Calculated properties

We ran HSE on AlMg2Zn3 in R-3m, no. 166 (-1.6% biaxial strain in the (0001) plane) (remark: doubtful) and found that its energy relative to the unstrained structure is 3.382 meV atom⁻¹.
When SrSnP in P4/nmm is calculated with TM, the calculated electronic band gap is 0.00 eV. Experiment gives it a band gap of 0 eV (a metal, no gap).
When Al4BaGa3 in P4/mmm, no. 123 is calculated with vdW-DF-cx, the density of electronic states g(E) within roughly 0.2 eV on either side of the Fermi level is 0.230 states/eV per atom.
We ran GGA-PBEsol on FeGaLa6O2 in Fm-3m, no. 225 (remark: not the ground state) and found that its density is 6.881 g/cc, its mean NN distance is 2.667 Å, its cell length a is 9.853 Å, its average distance between Ga and its 12 nearest neighbours is 3.484 Å and its average distance between Fe and its 12 nearest neighbours is 3.484 Å.
When AuGa2La in R-3m, no. 166 (-1.5% biaxial strain in the (0001) plane) is calculated with HSE, the softest optical mode frequency at q = 0 (negative if unstable) is 73.02 cm-1.
We ran MS2 on AsGa2P in P21/m, no. 11 and found that its calculated electronic band gap is 0.76 eV. When AsGa2P (alloy, F-43m) is measured, the band gap is 2.0 eV (300 K).
When AlSc3Zn2 in P-3m1, no. 164 is calculated with PET-MAD-S 1.6 (machine-learned potential), the C44 is 40.01 GPa, the ν_H is 0.246, the polycrystalline P-wave velocity is 5.554 km s⁻¹, the S-wave velocity of the polycrystalline material is 3.223 km s⁻¹ and the Debye temperature derived from elastic moduli is 400.4 K.
We ran vdW-DF3-opt1 on SrCa2PbTeSe3 in Pm and found that its calculated electronic band gap is 2.05 eV.
We ran HISS+SOC on PtRuW in P4/nmm, no. 129 and found that its calculated electronic band gap is 0.00 eV.
When BLaNiRh2 in P4/mmm, no. 123 is calculated with HSE12, the density of electronic states g(E) within roughly 0.4 eV on either side of the Fermi level is 0.134 states/eV per atom.
When Cu2Mg3Rh in P4/mmm, no. 123 is calculated with MS-B86bl, the cell volume per atom is 15.4 Å³/atom.
We ran r²SCAN on aluminum in R-3m, no. 166 and found that its density of electronic states g(E) within roughly 0.4 eV on either side of the Fermi level is 0.353 states/eV per atom and its maximum zone-centre vibrational frequency of the computational cell is 299.5 cm-1.
When Au3RbTe2 in P-3m1, no. 164 is calculated with PBEsol+D3(BJ) (remark: doubtful: it relaxed to a cell whose proportions differ from the given one's by over 8%), the directionally averaged hole effective mass (harmonic mean) is 0.323 m_e.
We ran rVV10 on Sb2SnTe4 in R-3m, no. 166 (-1.5% uniaxial strain along [1-100]) and found that its softest optical mode frequency at q = 0 (negative if unstable) is 32.81 cm-1.
We ran r²SCAN on AsGa3In2Sb4 in R3m, no. 160 and found that its formation energy from the elements is -0.25 eV per atom.
When BaCu2P4 in I4/mmm, no. 139 is calculated with r²SCAN, the formation energy from the elements is -0.54 eV per atom.